DFT results

Compound; Symmetry; Theory; Formation energy per atom [eV per atom]; observed
LaCa2KF8; I4/mmm; HSE06; -3.95; -
Hf4InN3; P6_3/mmc; r²SCAN; -1.55; -
Fe9Ir3B4; Pm; r²SCAN; -0.19; -
PdRh3; P4/mmm; r²SCAN; 0.05; -
BiSm3O6; R-3; r2SCAN+rVV10; -3.12; -
SrCa3O4; Pm-3m; r²SCAN; -3.12; -
cadmium diphosphate; C2/c; r²SCAN; -2.12; -
Heusler TiCo2Ge; -; r²SCAN; -0.50; formation enthalpy -0.6146 eV/atom (powder, 298 K, high-temperature direct synthesis calorimetry)
half-Heusler zirconium nickel stannide; F-43m; r²SCAN; -0.75; -
Al3Pd2Ho; P6/mmm; r²SCAN; -0.90; -
KAg7Cd4Si4S16; P1; r2SCANh; -0.66; -
Ti5O; C2/c; r²SCAN; -1.02; -